DFT results

At the DFT (PBEsol) level, the (11-20) face of trigonal GaAlP2 (P3m1) (7.7 Å thick) shows an electron affinity of 4.00 eV.
According to r2SCAN meta-GGA, the (11-20) face of rhombohedral In2GaAl2As5 (R3m) (4.1 Å thick) has an electron affinity of 3.57 eV.
According to DFT (PBEsol), the (0 0 1) face of wolframite-type scandium orthotantalate (7.7 Å thick) has an electron affinity of 3.35 eV.
According to PBE+D3(BJ), the (11-20) face of rhombohedral Cd2Zn3S5 (R3m) (7.8 Å thick) has an electron affinity of 3.87 eV.
According to DFT (PBEsol), the (0 1 0) face of monoclinic hafnium zirconate (Pc) (5.0 Å thick) has an electron affinity of 3.79 eV.
According to DFT (PBE), the (11-20) face of trigonal Pb3SeTe2 (P-3m1) (9.1 Å thick) has an electron affinity of 3.82 eV.
At the DFT-LDA level, a two-dimensional (2D) nanosheet of rucklidgeite (PbBi2Te4) (2-layer stack) shows an electron affinity of 4.57 eV.
At the DFT (PBEsol) level, the (11-20) face of trigonal HgZnS2 (P3m1) (7.9 Å thick) shows an electron affinity of 4.38 eV.
At the DFT (PBEsol) level, the (11-20) surface of hexagonal Y2O2S (P-3m1) (3.8 Å film) shows an electron affinity of 2.31 eV.
According to DFT (PBEsol), the (11-20) face of trigonal CdZn3O4 (P3m1) (4.9 Å thick) has an electron affinity of 4.63 eV.
According to HSE06@PBE, a two-dimensional (2D) nanosheet of trigonal zirconium(IV) sulfide (P-3m1) (5-layer stack) has an electron affinity of 4.97 eV.
At the DFT (PBE) level, the (1 0 0) face of orthorhombic Ag2Na2OTe (Cmm2) (8.2 Å thick) shows an electron affinity of 2.20 eV.
At the LAK level, a (110)-oriented film of boron nitride (thickness ≈ 8 Å) shows an electron affinity of 3.53 eV.
At the HSE06 hybrid DFT level, the (0 1 0) face of monoclinic Pb3Se2Te (P2_1/m) (8.8 Å thick) shows an electron affinity of 3.63 eV.
According to PW91, the (0 1 0) face of β-LiAsSe2 (5.4 Å thick) has an electron affinity of 4.27 eV.
According to PBE+D3(BJ), a sheet of γ-InSe (R3m) (2 layers) has an electron affinity of 4.59 eV. As measured, InSe (layered, R3m) has an electron affinity of 4.45 eV (few layers).
At the DFT (PBEsol) level, a substitutional P impurity at the S site (P_S) in a sheet of MoSTe (dopant: P, 8.33%) (remark: doubtful) shows an electron affinity of 4.24 eV.
According to revPBE+D3(BJ), the (10-10) face of 4H-carborundum (d_slab = 10.7 Å, hydrogen termination) has an electron affinity of 2.32 eV.
According to r2SCAN+D4, a two-dimensional (2D) nanosheet of rhombohedral antimony(III) selenide (3-layer stack) has an electron affinity of 4.88 eV. Experimentally, Sb2Se3 (Pnma) has an electron affinity of 4.15 eV.
At the HSE06@PBE level, the (100) surface of InGaN2 (Pmn21) (6.7 Å film) shows an electron affinity of 4.36 eV.
At the HSE06 hybrid DFT level, the (0 0 1) face of rock-salt lead(II) telluride (16.1 Å thick) shows an electron affinity of 3.61 eV. Measurements on PbTe (Fm-3m) find an electron affinity of 4.6 eV (photoemission).
At the r2SCAN meta-GGA level, the (0 1 0) face of orthorhombic LuScAlN3 (Imm2) (4.5 Å thick) shows an electron affinity of 1.98 eV.
According to HSE06@PBE, the (0 1 0) face of monoclinic Ga5P2As3 (Cm) (7.9 Å thick) has an electron affinity of 3.78 eV.
According to PBE+D3(BJ), a two-dimensional (2D) nanosheet of monoclinic WMoSe3Te (C2/m) (2-layer stack) has an electron affinity of 3.60 eV.
At the DFT (PBE) level, the (11-20) face of rhombohedral LiGaAsI (R3m) (10.4 Å thick) shows an electron affinity of 3.96 eV.
At the HSE03 level, the (11-20) surface of Al2GaNP2 (P3m1) (3.6 Å film) shows an electron affinity of 3.59 eV.
At the DFT (PBE) level, the (010) surface of Hg2ZnTe3 (Imm2) (6.9 Å film) shows an electron affinity of 4.06 eV.
At the HSE06@PBE level, a two-dimensional (2D) nanosheet of rhombohedral cadmium(II) chloride (R-3m) (4-layer stack) shows an electron affinity of 4.05 eV.
At the HSE06@PBE level, a two-dimensional (2D) nanosheet of orthorhombic germanium(II) sulfide (2-layer stack) shows an electron affinity of 3.21 eV. In experiments on GeS (Pnma), the electron affinity is 4.11 eV (photoemission ionisation energy minus band gap).
According to DFT (PBEsol), a (11-20)-oriented film of MgZnSe2 (~8 Å thick, outermost Se replaced by Te) has an electron affinity of 3.61 eV.
At the HSE06 hybrid DFT level, a two-dimensional (2D) nanosheet of rhombohedral GeBi2Te4 (R-3m) (layer count 1) shows an electron affinity of 4.12 eV.
According to HSE06 hybrid DFT, the (11-20) face of 2H-gallium(III) antimonide (8.6 Å thick) has an electron affinity of 3.64 eV. In experiments on GaSb (zinc blende, F-43m), the electron affinity is 4.06 eV.